DFT results

monoclinic MgGa$_{2}$S$_{4}$ (C2/c) by PBE+D3 => electronic part of the relative permittivity (ε$_{el}$) 5.81
double perovskite Sr$_{2}$AlNbO$_{6}$ by revPBE+D3 => electronic part of the relative permittivity (ε$_{el}$) 4.56
Na2W2O7 (Cmce) by PBE+U => electronic part of the relative permittivity (ε$_{el}$) 3.12
rock-salt YbS by r2SCAN0 => electronic part of the relative permittivity (ε$_{el}$) 5.80
alpha-Bi$_{2}$Te$_{3}$ by r2SCAN => electronic part of the relative permittivity (ε$_{el}$) 20.5 [observed: electronic permittivity 85 (single crystal, in the basal plane, infrared optics)]
orthorhombic CsPbBr$_{3}$ by HSEsol => electronic part of the relative permittivity (ε$_{el}$) 4.05
ceria (CeO$_{2}$) by RPBE => electronic part of the relative permittivity (ε$_{el}$) 7.97 [observed: electronic permittivity 5.31 (single crystal, transmissivity and reflectivity)]
phenakite-type Li$_{2}$MoO$_{4}$ by r2SCAN => electronic part of the relative permittivity (ε$_{el}$) 2.79
orthorhombic Bi2ZnB2O7 (Pba2) by RPBE => electronic part of the relative permittivity (ε$_{el}$) 4.49
monoclinic LaPO$_{4}$ (P2$_{1}$/c) by HSE06+D3 => electronic part of the relative permittivity (ε$_{el}$) 3.20
olivine LiFePO$_{4}$ by PBE+U => electronic part of the relative permittivity (ε$_{el}$) 3.15
orthorhombic CuGeO$_{3}$ by revPBE (remark: it relaxed far from the starting structure) => electronic part of the relative permittivity (ε$_{el}$) 4.02 [observed: electronic permittivity 3.5 (along x)]